Nb3Mo3RhAl [Pmm2] | vdW-DF-C09 | computed E_gap: 0.00 eV
BaGa2H2 [P-3m1], -1.5% uniaxial strain along [0001] | PET-MAD-S 1.6 (machine-learned potential) | mean atomic volume: 17.4 Å³ per atom; vs expt.: unstrained BaGa2H2 (P-3m1): volume = 17.40 Å³/atom (diffraction)
trigonal NbW₂MoS₈ [P3m1] | GFN1-xTB (tight binding) (remark: without LO-TO splitting) | top zone-centre optical mode: 445 1/cm
monoclinic NbPt₃S₆Se₂ [P2/m], (100) biaxial strain, ε = -1% | PBE+D3(BJ) (remark: doubtful) | density of electronic states g(E) within roughly 0.4 eV on either side of the Fermi level: 0.354 states/eV per atom | elastic strain energy: 1.893 meV per atom
PbZn3Se2Te2 [Pm] | HSE06 hybrid DFT | computed E_gap: 1.22 eV
tetragonal strontium magnesium tungstate, +1% axial strain in the [001] direction | DFT-LDA | mean atomic volume: 12.0 Å³ per atom
zinc-blende gallium(III) nitride | vdW-DF-cx (remark: doubtful: it includes the strain energy of another functional's geometry) | ΔE relative to P63mc: -251.9 meV per atom
orthorhombic FeNi₃ [Cmmm] | PW91 | density of electronic states g(E) within roughly 0.2 eV on either side of the Fermi level: 1.003 states/eV per atom | average Fermi velocity: 2.915 10⁵ m/s | spin polarization around the Fermi energy: -69.71 % | max. atomic spin moment ms: 2.685 Bohr magnetons; vs expt.: FeNi3 (Pm-3m): ordered moment = 2.97 μB (for Fe, neutron diffraction)
rhombohedral ordered CoGe₀.₂₅Si₀.₇₅ [R3] | DFT (PBEsol) | formation energy from the elements: -0.59 eV per atom
trigonal ordered Ge₀.₂₅Si₀.₇₅O₂ [P3], (0001) biaxial strain, ε = -0.5% | r2SCAN meta-GGA | mean atomic volume: 16.0 Å³ per atom
hexagonal Ru₂Co [P6₃/mmc] | WC | density of electronic states g(E) within roughly 0.2 eV on either side of the Fermi level: 0.978 states/eV per atom | spin polarization around the Fermi energy: -3.90 % | max. atomic spin moment ms: 1.200 Bohr magnetons
cubic barium ruthenium trioxide | DFT (PBE) | D(EF): 0.426 states/eV per atom | spin polarization around the Fermi energy: -5.97 % | Hill-averaged shear modulus GH: 81.88 GPa | aggregate Young's modulus Y (VRH): 207.4 GPa | elastic constant C11: 254.4 GPa | elastic constant C12: 94.95 GPa
trigonal In₂NiSn [P3m1] | DFT (PBE) | mean atomic volume: 22.9 Å³ per atom
rock-salt silver(I) bromide [Fm3̄m], (111) biaxial strain, ε = +1% | GFN1-xTB (tight binding) | lowest zone-center optical phonon frequency (negative if imaginary): 58.94 1/cm
antifluorite dimagnesium plumbide, -1.5% axial strain in the [001] direction | DFT (PBEsol) | lowest zone-center optical phonon frequency (negative if imaginary): 173.9 1/cm
cubic K₂MgNiF₆ [Fm3̄m], 5 GPa | DFT (PBE) | ρ: 3.634 g/cc | mean nearest-neighbor separation: 2.144 Å | average of the 4 shortest interatomic distances from the Ni site: 2.004 Å
tetragonal TiNbCN [P4/mmm] | AM05 | density of electronic states g(E) within roughly 0.2 eV on either side of the Fermi level: 0.382 states/eV per atom | average Fermi velocity: 7.180 10⁵ m/s
Au2CuIn3Sn6 [P3m1], +1.6% biaxial strain in the (0001) plane, other dimensions held | PBE+D3 | density of electronic states g(E) within roughly 0.4 eV on either side of the Fermi level: 0.460 states/eV per atom
SnSSe [C2/m] | PBEsol+D3 (remark: doubtful: it includes the strain energy of another functional's geometry) | formation energy from the elements: -0.45 eV per atom
orthorhombic Ag₂PbGeS₄ [Ama2] | HSE06@PBE | computed E_gap: 2.33 eV; vs expt.: band gap = 1.68 eV (orthorhombic)
V4Ni4SnSi3 [P-43m], -2.4% uniaxial strain along [111] | DFT (PBE) | total magnetic moment per atom: 0.32 Bohr magnetons per atom
tetragonal NiAuAl [I4̄m2] | r2SCAN meta-GGA | density of electronic states g(E) within roughly 0.2 eV on either side of the Fermi level: 0.546 states/eV per atom | average Fermi velocity: 6.628 10⁵ m/s
rhombohedral Ca₄Au₂PbBi [R3̄m] | DFT (PBE) | mean atomic volume: 27.5 Å³ per atom
InGaAsP [Pmm2] | DFT (PBEsol) | computed E_gap: 0.26 eV